| crystal | space group | case | theory | remark | result | experimental value |
|---|---|---|---|---|---|---|
| Nb2Pd(101) surface | #140 | 7.9 Å film | BEEF-vdW | doubtful: it includes the strain energy of another functional's geometry | γ_surf 2.05 J/m^2 | - |
| CaAu3Zn3(11-20) surface | #176 | 8.3 Å film | DFT (PBEsol) | doubtful | D(E) averaged from about 0.2 eV below to about 0.2 eV above E_F 0.350 states/eV per atom | - |
| Ni5Si | - | slab cut parallel to the (010) plane, about 11 Å thick | DFT (PBEsol) | - | net magnetic moment μ 0.18 μ_B/atom | - |
| YScCu | #107 | - | PET-OMat-S (machine-learned potential) | - | elastic stiffness coefficient c44 34.02 GPa; VRH Poisson's ratio 0.305; longitudinal wave velocity of the polycrystalline aggregate 4.283 km/s; speed of sound (shear waves, polycrystal) 2.268 km/s; elastic-constant Debye temperature T_D 267.9 K | - |
| Hf2Ni4ZnAl(10-10) surface | #164 | 10.5 Å film | r2SCAN+rVV10 | - | D(E) averaged from about 0.2 eV below to about 0.2 eV above E_F 0.540 states/eV per atom | - |
| In8As5Sb3 | Pm | Cd substituting for In (site 8 of 8), 1 in 16 | DFT-LDA | - | computed energy gap between occupied and unoccupied states 0.000 eV | - |
| Ag12In6Sn | #148 | neutral Sn antisite on the Ag site (SnAg) (10-fold site), 38-atom cell, from the pure elements | MACE-MPA-0 (machine-learned potential) | - | defect formation enthalpy ΔH_f 0.21 eV | - |
| ZrAuGa | Pnma | (010) surface, 8.0 Å film | WC | - | work function φ 4.25 eV | - |
| Mn2AgSnSe4 | I-42m | - | PBEsol+DMFT | - | highest long-lived on-site d-electron moment in the paramagnetic (PM) phase 4.263 μB; maximum equal-time d-shell moment 4.326 μB | - |
| V4Ru4Ir5(100) surface | #87 | 14.5 Å film | DFT (PBEsol) | - | work function φ 4.66 eV | - |
| Ca2Rh4Sn3Sb | #21 | Bi dopant on a Sn site (BiSn) (4-fold site), 1 in 9 | BEEF-vdW | doubtful: it includes the strain energy of another functional's geometry | substitution energy 0.80 eV | - |
| Pt2Ge | #157 | - | rev-vdW-DF2 | - | D(E) averaged from about 0.4 eV below to about 0.4 eV above E_F 0.222 states/eV per atom | - |
| 2H-copper aluminum oxide | #194 | Se dopant on an Al site (SeAl), 1 in 8 | r2SCAN meta-GGA | - | substitution energy 11.09 eV | - |
| Y2AgZn4Al3 | #21 | Mg dopant on a Zn site (MgZn) (site 2 of 3), 1 in 12 | HSE06 hybrid DFT | doubtful | D(E) averaged from about 0.4 eV below to about 0.4 eV above E_F 0.313 states/eV per atom | - |
| PtSn4(101) surface | #125 | 8.5 Å film | r2SCAN meta-GGA | - | computed E_g 0.00 eV | bulk PtSn4 (orthorhombic PtSn4 type, Ccce): band gap 0 eV (metallic, no gap) |
| Ta3Zn2N(001) surface | #213 | 6.9 Å film | r2SCAN meta-GGA | - | work function φ 4.02 eV | - |
| Au7Al5 | C2/m | Tl substituting for Al (12-fold site), 1 in 15 | r2SCAN+D3(BJ)-ATM | - | substitution energy 1.54 eV | - |
| Ru5Co4Ni | #83 | - | BLYP | doubtful | net magnetic moment μ 0.36 μ_B/atom | - |
| Ta2Mo3S10 | Cm | - | HSE06+D3(BJ) | - | computed E_g 0.00 eV | - |
| CuCdAlS3 | #8 | neutral Cd vacancy (VCd), 36-atom cell | DFT-LDA | doubtful: the moment doesn't fit the electron count, so bands are partly filled on this k-mesh | net spin magnetic moment per cell 0.670 μB; largest local spin magnetic moment μ_spin 0.060 μB | - |
| Sn3PtS5Se3 | P3m1 | - | HSE06+D3(BJ) | - | computed largest energy gap near the Fermi level 1.049 eV; computed energy gap between occupied and unoccupied states 1.049 eV | - |
| Sc5Si3 | #193 | Ta dopant on a Sc site (TaSc) (8-fold site), 1 in 30 | HSE06 hybrid DFT | - | substitution energy 0.70 eV | - |
| ZrNiBi | #216 | Cu dopant on a Ni site (CuNi), 1 in 8 | DFT (PBEsol) | - | substitution energy 1.36 eV | - |
| RbPdF6(11-20) surface | #166 | 3.9 Å film | vdW-DF3-opt1 | - | D(E) averaged from about 0.2 eV below to about 0.2 eV above E_F 1.738 states/eV per atom | - |
| 2H-tantalum disulfide | - | I dopant on a S site (IS), 1 in 16 | MACE-MPA-0 (machine-learned potential) | doubtful: it includes the strain energy of another functional's geometry | substitution energy 0.84 eV | - |
| YScMn2CSi2(010) surface | #8 | 3.7 Å film | HSE06 hybrid DFT | - | computed E_g 0.00 eV | - |
| Sc2Ru3Al(010) surface | #65 | 19.7 Å film | PET-OMat-S (machine-learned potential) | - | γ_surf 1.69 J/m^2 | - |
| ZnSn2 | #140 | Mg dopant on a Zn site (MgZn), 1 in 8 | optPBE-vdW | doubtful: it relaxed to a cell whose proportions differ from the given one's by over 8% | D(E) averaged from about 0.4 eV below to about 0.4 eV above E_F 0.457 states/eV per atom | - |
| Ca2Sn2AsP | - | slab cut parallel to the (110) plane, about 12 Å thick, with Sr for the outermost Ca | DFT-LDA | - | work function φ 3.83 eV | - |
| PbCdSn2S4 | Pm | - | rVV10 | - | formation energy from the elements -0.61 eV/atom | - |
| HfRh2Zn | #123 | - | r2SCAN+SOC | - | D(E) averaged from about 0.4 eV below to about 0.4 eV above E_F 0.171 states/eV per atom | - |
| CaMnGe2O7 | C2 | Cl substituting for O (site 2 of 4), 1 in 21 | HSE06 hybrid DFT | - | computed largest energy gap near the Fermi level 2.468 eV; computed energy gap between occupied and unoccupied states 2.468 eV; net spin magnetic moment per cell 10 μB; largest local spin magnetic moment μ_spin 3.377 μB | - |